DFT results

Q: What does LDA give for Y3PS2 (space group Immm)?
A: The DOS near EF (about ±0.2 eV) is 0.339 states/eV per atom.

Q: What does GGA-PBEsol give for RuSeF (space group P3m1) (same cell size and shape as RuSF) (remark: doubtful: the run may have ended in a false, metastable or unconverged electronic or spin state)?
A: The net magnetization is 0.00 Bohr magnetons per atom.

Task: estimate the MACE-MPA-0+D3(BJ) (machine-learned potential) result for ordered In0.8Al0.2As0.4Sb0.6 (space group Cm).
Answer: E_form -0.10 eV atom⁻¹

Task: estimate the MACE-MPA-0 (machine-learned potential) result for Nb4AuC2S (space group P-6m2).
Answer: E_form -0.62 eV atom⁻¹

Task: estimate the GW (G0W0 from PBEsol) result for Hf2TiGeO8 (space group C222).
Answer: computed minimum direct band gap 5.111 eV

Task: estimate the MACE-MPA-0 (machine-learned potential) result for GaAl3P3N (space group Amm2).
Answer: cell volume per atom 18.1 Å^3/atom

Task: estimate the r²SCAN result for α-Mg3Sb2 ([0001] axis strained uniaxially by +1.5%).
Answer: cell volume per atom 26.4 Å^3/atom
Experimentally, unstrained Mg3Sb2 (P-3m1) has a volume of 26.18 Å³/atom (diffraction).

Q: What does r²SCAN give for ordered InPSTe2.5Se0.5 (space group P1)?
A: The computed minimum direct band gap is 0.975 eV.

Q: What does PET-OMAD-S (machine-learned potential) give for HfIrCuIn (space group F-43m)?
A: The minimum optical phonon frequency ω_min at the Γ point (imaginary modes negative) is 93.91 1/cm.

Q: What does GGA-PBEsol give for chalcopyrite CuAlS2 (space group I-42d) ([001] axis strained uniaxially by +2%)?
A: The cell volume per atom is 18.1 Å^3/atom.
When unstrained CuAlS2 (I-42d) is measured, the volume is 18.38 Å³/atom (diffraction).

Q: What does PET-OMat-S (machine-learned potential) give for RbLaSe2 (space group R-3m)?
A: The lattice thermal conductivity (κxx + κyy + κzz)/3 at room temperature is 2.197 W/m-K, the lattice thermal conductivity perpendicular to the c axis at room temperature is 2.620 W/m-K, the lattice contribution to the c-axis thermal conductivity at room temperature is 1.350 W/m-K and the mean κ_lat of the monoisotopic crystal at room temperature is 2.220 W/m-K.

Task: estimate the HSE06 result for HfZrCSe (space group R3m).
Answer: cell volume per atom 16.0 Å^3/atom

Task: estimate the r²SCAN result for MgCdZnSe3 (space group Imm2).
Answer: E_form -1.01 eV atom⁻¹

Task: estimate the GGA-PBEsol result for SnTiGe2Te2 (space group P4mm).
Answer: cell volume per atom 21.9 Å^3/atom

Task: estimate the HSE03 result for Ta4W2Ti3 (space group P-3m1).
Answer: computed bandgap energy 0.00 eV

Q: What does r²SCAN give for YPdSn (space group P-62m)?
A: The minimum optical phonon frequency ω_min at the Γ point (imaginary modes negative) is 93.65 1/cm.

Q: What does optB88-vdW give for WRuCo2 (space group P4/mmm)?
A: The minimum optical phonon frequency ω_min at the Γ point (imaginary modes negative) is 117.7 1/cm.

Q: What does HSE06 give for ordered PbZn1.5Cd0.5O3 (space group C2) (remark: without LO-TO splitting)?
A: The highest-frequency Γ mode without LO–TO splitting is 591 1/cm.

Task: estimate the r²SCAN result for HfSi (space group Fm-3m).
Answer: bulk modulus B0 125 GPa

Task: estimate the GGA-PBEsol result for Lu3Zn2Ga (space group P4/mmm).
Answer: in-plane ρ0 × λ (⊥ c) 13.03 10⁻¹⁶ Ω m², bulk resistivity × MFP, c direction 16.30 10⁻¹⁶ Ω m², Poisson's ratio νH in the Hill approximation 0.273, polycrystalline P-wave velocity 3.616 km/s, aggregate shear-wave velocity VS 2.020 km/s and Debye temperature from elastic wave velocities 245.8 K

Task: estimate the PET-OMat-S (machine-learned potential) result for Ga3PAsSb (space group Cm).
Answer: Debye temperature from elastic wave velocities 314.5 K

Task: estimate the HSE06 result for anti-ThCr2Si2-type Er2BiO2 (space group I4/mmm).
Answer: DOS near EF (about ±0.2 eV) 0.090 states/eV per atom, electron spin polarization in an energy window around EF -0.11 % and largest single-site spin moment (m_max) 2.963 μ_B

Q: What does LDA give for xenotime YPO4?
A: The computed bandgap energy is 6.04 eV.
In the lab, it shows an optical gap of 8.55 eV (powder, 7 K, exciton peak in VUV luminescence excitation spectrum).

Q: What does vdW-DF-C09 give for GaVO4 (space group Cmcm)?
A: The E_form is -2.42 eV atom⁻¹.

Task: estimate the LDA result for TlYTe2 (space group R3m) (remark: without LO-TO splitting).
Answer: highest-frequency Γ mode without LO–TO splitting 180 1/cm

Task: estimate the HSE06 result for Ag2CdSnS4 (space group Pm).
Answer: cell volume per atom 25.4 Å^3/atom

Task: estimate the PET-OMAD-S (machine-learned potential) result for Al2B3P4Sb (space group R3m).
Answer: arithmetic mean of the Voigt and Reuss shear moduli 61.65 GPa, VRH Young's modulus 155.0 GPa, elastic stiffness c11 187.8 GPa, elastic stiffness c12 61.20 GPa, elastic stiffness c13 55.06 GPa and elastic stiffness c33 245.1 GPa

Task: estimate the r²SCAN result for wolframite InTaO4 (space group P2/c) (-1% biaxial strain parallel to (001)).
Answer: minimum optical phonon frequency ω_min at the Γ point (imaginary modes negative) 109.4 1/cm

Task: estimate the HSE06 result for ordered Hf1.5Ti0.5Pd (space group P4mm) (-2.4% biaxial strain parallel to (001)) (remark: doubtful).
Answer: total energy per atom referenced to zero strain 8.580 meV per atom

Q: What does PET-OMat-S (machine-learned potential) give for NaMoTl2F6 (space group Fm-3m) (+2% biaxial strain parallel to (111))?
A: The total energy per atom referenced to zero strain is 2.356 meV per atom and the ⟨σ∥⟩ (tension positive) is 1.070 GPa.

Task: estimate the GGA-PBEsol result for SrHfPtAs2 (space group I-4m2).
Answer: bulk modulus B0 73 GPa

Task: estimate the rVV10 result for PtZr2S3Se3 (space group P3m1).
Answer: minimum optical phonon frequency ω_min at the Γ point (imaginary modes negative) 23.26 1/cm